Calculated properties

## rhombohedral CoFe7(02-21) (R-3m)
DFT (r2SCAN) results
surface energy: 2.74 J/m2

## La4Pt3Zn (Pmm2)
DFT (r2SCAN) results
density: 9.68 g/cm³
energy above competing phases: 15 meV/atom
cohesive energy: 5.31 eV/atom
states at Fermi level: 0.80 per eV per atom

## tetragonal Na4Se4Sn (P-421c)
r2SCAN+rVV10 results
calculated band gap: 1.99 eV
experiment: Na4Se4Sn (tetragonal): band gap 2.17 eV (single crystal)

## Al2MgO4 spinel(110) (Fd-3m)
DFT (r2SCAN) results
surface energy: 2.06 J/m2
experiment: Al2MgO4 (spinel, Fd-3m): mean surface energy 1.8 J/m² (surface enthalpy, average over faces, derived indirectly, oxide melt solution calorimetry)

## NbMoB (Cmcm), (061) surface
DFT (r2SCAN) results
surface energy: 3.33 J/m2

## BaSi2O5 (C2/c)
r2SCAN0 results
volume: 15.1 Å³/atom
experiment: volume 15.19 Å³/atom (diffraction)

## orthorhombic Cu5GaPd2 (Pbam)
DFT (r2SCAN) results
energy of formation: -0.23 eV/atom

## orthorhombic O3ScV (Pnma)
r2SCAN+U results
shear modulus: 82 GPa
Young's modulus: 217 GPa